First-principles data

Q: What does r2SCAN give for monoclinic ordered Zn7In0.5Ga1.5O10 in Pm?
A: The shear modulus is 50 GPa and the Young's modulus is 135 GPa.

Task: estimate the r2SCAN result for Ni3CuZn4 in Pmm2.
Answer: shear modulus 46 GPa and Young's modulus 126 GPa

Q: What does r2SCAN give for rhombohedral CaMg3O4 (calcium magnesium oxide) in R-3m?
A: The shear modulus is 108 GPa and the Young's modulus is 261 GPa.

Task: estimate the r2SCAN result for triclinic TiFe2BiLa2Ca2KO12 in P-1.
Answer: shear modulus 53 GPa and Young's modulus 133 GPa

Q: What does r2SCAN give for trigonal Ta2Si3As in P3112?
A: The shear modulus is 132 GPa and the Young's modulus is 318 GPa.

Task: estimate the r2SCAN result for triclinic MoSc22LuSe24S24 in P1.
Answer: shear modulus 31 GPa and Young's modulus 78 GPa

Task: estimate the r2SCAN result for post-spinel V2NaO4.
Answer: shear modulus 87 GPa and Young's modulus 223 GPa

Q: What does r2SCAN give for monoclinic Li-Pd-Be compound Li2Pd2Be in Pm?
A: The shear modulus is 34 GPa and the Young's modulus is 90 GPa.

Q: What does r2SCAN give for Ba2Gd5Sb3Te4 in I4/mmm?
A: The shear modulus is 29 GPa and the Young's modulus is 72 GPa.

Q: What does r2SCAN+rVV10 give for OsAl2 in I4/mmm?
A: The shear modulus is 160 GPa and the Young's modulus is 382 GPa.

Task: estimate the r2SCAN result for monoclinic ZnMgGeSeBrCl3 in Pm.
Answer: shear modulus 8 GPa and Young's modulus 19 GPa

Task: estimate the r2SCAN+rVV10 result for PdRuTe4 in P21/c.
Answer: shear modulus 46 GPa and Young's modulus 120 GPa

Q: What does r2SCAN give for orthorhombic Ba2CrS4 (barium chromium sulfide) in Pnma?
A: The shear modulus is 17 GPa and the Young's modulus is 44 GPa.

Q: What does r2SCAN give for monoclinic CeSn3O8 (cerium tin oxide) in P2/c?
A: The shear modulus is 77 GPa and the Young's modulus is 199 GPa.

Q: What does PBEsol give for BiPtSe in P213?
A: The shear modulus is 36 GPa and the Young's modulus is 96 GPa.

Task: estimate the r2SCAN+rVV10 result for monoclinic Sn4Sc4Ag5Li7O20 in C2/m.
Answer: shear modulus 36 GPa and Young's modulus 96 GPa

Q: What does r2SCAN give for Ba2La7As3Se4S2 in I4/mmm?
A: The shear modulus is 37 GPa and the Young's modulus is 92 GPa.

Q: What does r2SCAN+rVV10 give for TlPSeS2 in Immm?
A: The shear modulus is 12 GPa and the Young's modulus is 31 GPa.

Task: estimate the r2SCAN result for HoCoSi in Pnma.
Answer: shear modulus 64 GPa and Young's modulus 158 GPa

Task: estimate the r2SCAN+rVV10 result for In4SnSe4 in I-4.
Answer: shear modulus 15 GPa and Young's modulus 37 GPa

Task: estimate the r2SCAN+U result for tetragonal La16Ni8O33 (lanthanum nickel oxide) in P-4.
Answer: shear modulus 68 GPa and Young's modulus 174 GPa

Q: What does r2SCAN give for orthorhombic RhTaO4 (rhodium tantalum oxide) in Cmmm?
A: The shear modulus is 86 GPa and the Young's modulus is 232 GPa.

Q: What does r2SCAN give for monoclinic Al3LiON3H in C2/m?
A: The shear modulus is 52 GPa and the Young's modulus is 123 GPa.

Q: What does r2SCAN give for trigonal Fe-Ga compound Fe2Ga3 in P-3m1?
A: The shear modulus is 61 GPa and the Young's modulus is 153 GPa.

Q: What does r2SCAN give for orthorhombic TiO2 (titania) in Pbca?
A: The shear modulus is 108 GPa and the Young's modulus is 275 GPa.
In the lab, TiO2 (P42/mnm) shows a shear modulus of 111.6 GPa (Hill average of measured elastic constants) and a Young's modulus of 285.1 GPa (Hill average of measured elastic constants).

Task: estimate the r2SCAN result for tetragonal Al2CuPN4 in I-42m.
Answer: shear modulus 119 GPa and Young's modulus 303 GPa

Task: estimate the r2SCAN+rVV10 result for tetragonal Ag2SnBr4 (silver tin bromide) in I4/mmm.
Answer: shear modulus 12 GPa and Young's modulus 31 GPa

Q: What does r2SCAN give for TiNb10VB24 in P-6m2?
A: The shear modulus is 217 GPa and the Young's modulus is 518 GPa.

Q: What does r2SCAN+rVV10 give for monoclinic Na2ZnSiO4 (sodium zinc orthosilicate) in Pc?
A: The shear modulus is 33 GPa and the Young's modulus is 89 GPa.

Q: What does r2SCAN give for rhombohedral NdAlO3 (neodymium aluminum oxide) in R-3c?
A: The shear modulus is 128 GPa and the Young's modulus is 318 GPa.

Q: What does r2SCAN give for tetragonal Nd2WO6 (neodymium oxytungstate) in I41/acd?
A: The shear modulus is 49 GPa and the Young's modulus is 128 GPa.

Q: What does r2SCAN give for trigonal In4Hf9N6 (indium hafnium nitride) in P-3m1?
A: The shear modulus is 95 GPa and the Young's modulus is 240 GPa.